First-principles data

[DFT (PBEsol)] cubic AuAgIn in F4̄3m: volume = 21.5 Å³ per atom
[DFT (PBE)] trigonal NiAl₂ in P3̄m1: volume = 13.9 Å³ per atom
[DFT-LDA] zinc-blende InP: volume = 24.8 Å³ per atom [experiment: volume 25.41 Å³/atom (diffraction)]
[r2SCAN meta-GGA] TiMoC in P3m1: volume = 12.5 Å³ per atom
[DFT-LDA] rhombohedral Sr₂NI in R3̄m: volume = 25.1 Å³ per atom [experiment: volume 26.69 Å³/atom (150 K, diffraction)]
[revPBE] B2 AlPt: volume = 14.9 Å³ per atom
[DFT (PBEsol)] C54 TiSi2 in Fddd, +2% biaxial strain in the (001) plane: volume = 14.3 Å³ per atom [experiment: unstrained TiSi2 (Fddd): volume 14.14 Å³/atom (diffraction)]
[DFT (PBE)] rhombohedral CdCS₃ in R3̄c: volume = 20.9 Å³ per atom
[r2SCAN meta-GGA] hexagonal LiPd in P6̄m2: volume = 13.7 Å³ per atom [experiment: volume 13.70 Å³/atom (diffraction)]
[DFT (PBEsol)] α-Li₂O, -1% biaxial strain parallel to (001): volume = 7.9 Å³ per atom [experiment: unstrained Li2O (Fm-3m): volume 8.22 Å³/atom (diffraction)]
[PET-OMAD-S (machine-learned potential)] cubic Al₃BAs₄ in P4̄3m: volume = 20.4 Å³ per atom
[r2SCAN meta-GGA] alpha-Sn in Fd3̄m, +2.25% biaxial strain parallel to (110): volume = 36.5 Å³ per atom [experiment: unstrained Sn (Fd-3m): volume 34.19 Å³/atom (diffraction)]
[PET-OMat-S (machine-learned potential)] alpha-GeTe: volume = 28.3 Å³ per atom [experiment: GeTe (Fm-3m): volume 27.27 Å³/atom (diffraction)]
[DFT (PBEsol)] GaAl3P2As2 in P-4m2: volume = 21.6 Å³ per atom
[EAM (force field)] tetragonal Ti₂Ag in I4/mmm, +1.5% biaxial strain parallel to (001): volume = 18.0 Å³ per atom
[DFT (PBEsol)] monoclinic CdZn₃Se₄ in Cm: volume = 23.8 Å³ per atom